Simulation summary

| Compound | Space group | Case | Theory | Remark | Result | measured |
|---|---|---|---|---|---|---|
| ZnO (zinc monoxide) | P3m1 | Zn-site Cd (site 6 of 6), 1-in-18 replacement | PET-OMat-S+D3(BJ) (machine-learned potential) | - | substitution energy 1.06 eV | - |
| TaFeB | P-62m | (10-10) surface, t_film = 20.5 Å | PET-OMat-S (machine-learned potential) | - | surface energy 3.53 J/m² | - |
| AgCuZnSnTe4 | I-4 | - | hybrid DFT (HSE06) | - | calculated widest gap near the Fermi level 0.436 eV; calculated gap between filled and empty levels 0.436 eV | - |
| τ-MnAl | P4/mmm | Au substituting for Mn, 1 in 16 | DFT (r2SCAN) | doubtful | net spin moment of the cell 40.68 μB | - |
| ZrTaW4 | P6_3mc | - | vdW-DF-cx | - | formation energy -0.01 eV per atom | - |
| B20 nickel monosilicide | - | Si-site Al, 1-in-16 replacement | hybrid DFT (HSE06) | - | substitution energy -1.14 eV | - |
| Fe2Rh8Zn2SnPb3 | I4/mmm | - | MACE-MPA-0 (machine-learned potential) | - | shear modulus (Hill average) 36.35 GPa; Young's modulus (Hill average) 101.2 GPa; highest zone-centre vibration of the computed cell 191.9 cm⁻¹; energy of mixing from FeRh4ZnPb2 and FeRh4ZnSn2 in the P4/mmm structure 6.475 meV/atom; Poisson's ratio (Hill average) 0.392; longitudinal speed of sound in a polycrystal 4.170 km/s | - |
| Al3B2P4As | Cm | - | PET-MAD-S 1.6 (machine-learned potential) | - | formation energy -0.38 eV per atom | - |
| WMoSe2Te2 | Cm | sheet, 1L | GW (G0W0 from r²SCAN) | - | calculated band gap 1.98 eV | - |
| Ti2W3 | R-3m | (0001) surface, t_film = 4.6 Å | MACE-MPA-0 (machine-learned potential) | - | surface energy 2.64 J/m² | - |
| Ge6SnSe8 | - | neutral antisite Sn on the Se sublattice (next to 2 Ge and 1 Sn) in a sheet, supercell size: 30 atoms | HISS | - | calculated widest gap near the Fermi level 0.877 eV; calculated gap between filled and empty levels 0.877 eV | - |
| FeCo14Ge | P4/mmm | neutral Co vacancy (site 2 of 5), 32-atom cell, from the pure elements | DFT (r2SCAN) | doubtful: it includes the strain energy of another functional's geometry | formation energy 1.62 eV | - |
| RbMgSb | P4/nmm | - | HSEsol+SOC | - | calculated smallest direct gap 1.482 eV; hole mass (harmonic mean over directions) 0.450 m_e | - |
| ScCuSSe | C2/m | (001) surface, t_film = 11.7 Å | HSEsol | - | calculated band gap 1.98 eV | - |
| MgZr2As2 | P4/mbm | (100) surface, 14.6 Å film | DFT (r2SCAN) | - | work function 4.09 eV | - |
| TaCuGe | Pnma | (001) surface, 3.7 Å film | DFT (r2SCAN) | - | surface energy 1.93 J/m² | - |
| Ca2PtSi | R3m | Pt-site Au, 1-in-7 replacement | PET-OMat-S (machine-learned potential) | - | substitution energy 0.93 eV | - |
| YPd9In2 | P4/mmm | neutral Pd vacancy (site 2 of 4), 24-site supercell, all Δμ = 0 relative to the elemental phases | DFT-PBEsol | - | formation energy 1.24 eV | - |
| Cs3PdH5 | P4/mbm | neutral Cs vacancy (10-fold site), supercell size: 36 atoms | DFT (r2SCAN) | doubtful | net spin moment of the cell 1 μB | - |
| Ag3Sn | P63/mmc | (0001) surface, 9.5 Å film | WC | - | work function 4.38 eV | - |
| Mg2GaIn3O8 | R3m | - | RS-DDH | - | median energy of the optical transitions 11.25 eV | - |
| Cd3S2Te | P6_3mc | - | DFT-PBEsol | - | formation energy -0.51 eV per atom | - |
| MgY2SiO6 | R-3 | neutral Mg vacancy, supercell size: 40 atoms | DFT-PBEsol | - | net spin moment of the cell 2 μB; largest spin moment on one atom 0.176 μB | - |
| W2N3 (ditungsten trinitride) | P6_3/mmc | W-site Nb, 1-in-16 replacement | PBEsol+DMFT | - | largest lasting moment of a d shell in the paramagnet 0.000 μB; largest instantaneous moment of a d shell 1.553 μB | - |
| tetragonal barium tungsten oxide | - | - | DFT (r2SCAN) | - | lattice constant a 5.652 Å; lattice constant c 12.66 Å | a = 5.64, c = 12.689 Å (tetragonal) |
| KNaAuAsO4 | I-4 | - | SevenNet-0 (machine-learned potential) | - | formation energy -1.26 eV per atom | - |
| Al3GaNPAs2 | Cm | - | PET-MAD-S 1.6 (machine-learned potential) | - | transverse speed of sound in a polycrystal 3.781 km/s; elastic Debye temperature 472.6 K | - |
| ZrNi6Al | P4/mmm | Ni-site Zn (next to 4 Al and 8 Ni), 1-in-24 replacement | DFT (r2SCAN) | - | density of states within about 0.4 eV of the Fermi level 0.481 states/eV per atom | - |
| AgBO2 (silver metaborate) | C2/c | - | DFT-PBEsol | - | transverse speed of sound in a polycrystal 2.246 km/s; elastic Debye temperature 328.0 K | - |
| V5S8 (pentavanadium octasulfide) | C2/m | - | DFT-PBEsol | - | spin polarisation near the Fermi level 18.44 %; largest spin moment on one atom 1.361 μB | ordered moment = 1.5 μB (for V, neutron diffraction) |
| YRhZn | P-62m | (10-10) surface, t_film = 18.3 Å | DFT (LDA) | - | density of states within about 0.2 eV of the Fermi level 0.496 states/eV per atom | - |
| ordered W0.5Mo0.5Te2 | - | W-site Nb in a sheet, 1-in-6 replacement | DFT (r2SCAN) | doubtful | substitution energy -1.25 eV | - |